Simulation summary

Compound & Symmetry & System & Theory & Remark & Result & observed \\
\hline
TaCo₂Al & No. 123 & - & DFT (r2SCAN) & - & longitudinal acoustic velocity (polycrystalline average) 5.793 km/s; polycrystalline transverse sound velocity 3.231 km/s; Debye characteristic temperature from elastic data 454.0 K & - \\
Be₂Zn₂STe₃ & No. 8 & - & DFT (PBEsol) & - & average volume per atom 22.6 A^3/atom & - \\
BaSnO3 & Pm-3m & on the lattice of BaPbO3 & DFT (LDA) & - & G_Hill 75.12 GPa; VRH Young's modulus 176.5 GPa; elastic stiffness c11 179.0 GPa; elastic stiffness c12 46.11 GPa; elastic stiffness c44 81.53 GPa; VRH Poisson's ratio 0.175 & unstrained BaSnO3 (Pm-3m): shear modulus = 99.9 GPa (ceramic, 298 K, 95% dense), Poisson's ratio = 0.22 (ceramic, 298 K, 95% dense, derived from measured E and G); unstrained BaSnO3 (cubic, Pm-3m): Young's modulus = 244 GPa (ceramic) \\
VSnS₄ & No. 156 & -2.25% biaxial strain parallel to (0001) & LDA (VWN) & - & maximum spin magnetic moment on a single atom 0.858 Bohr magnetons & - \\
vanadium trichloride (VCl₃) & No. 148 & - & rVV10 & not the ground state & maximum spin magnetic moment on a single atom 1.650 Bohr magnetons & - \\
Pb2TiSnO6 & I4mm & +1.5% biaxial strain in the (001) plane & DFT (r2SCAN) & - & calculated bandgap 2.55 eV & - \\
Co3Cu2 & P-3m1 & - & DFT (PBEsol) & - & density of states N(E) averaged over approximately EF ± 0.2 eV 0.696 states/eV per atom; spin polarization around the Fermi energy -50.26 %; maximum spin magnetic moment on a single atom 1.564 Bohr magnetons & - \\
Cd₂TeS & No. 123 & - & PET-OMat-S (machine-learned potential) & - & K0 53 GPa & - \\
CuPt₇ & No. 225 & +0.5% uniaxial deformation along [110] & GFN1-xTB (tight binding) & - & average volume per atom 16.8 A^3/atom & unstrained CuPt7 (Fm-3m): volume = 14.77 Å³/atom (diffraction) \\
MgAl₇ & No. 166 & - & PET-MAD-S 1.6 (machine-learned potential) & - & average volume per atom 16.6 A^3/atom & - \\
W4Te3S5 & - & sheet, -0.75% biaxial strain in its plane & DFT (PBEsol) & - & calculated bandgap 0.00 eV & - \\
PbHgSSe & No. 160 & at 2 gigapascals & SevenNet-0 (machine-learned potential) & - & average volume per atom 25.0 A^3/atom & - \\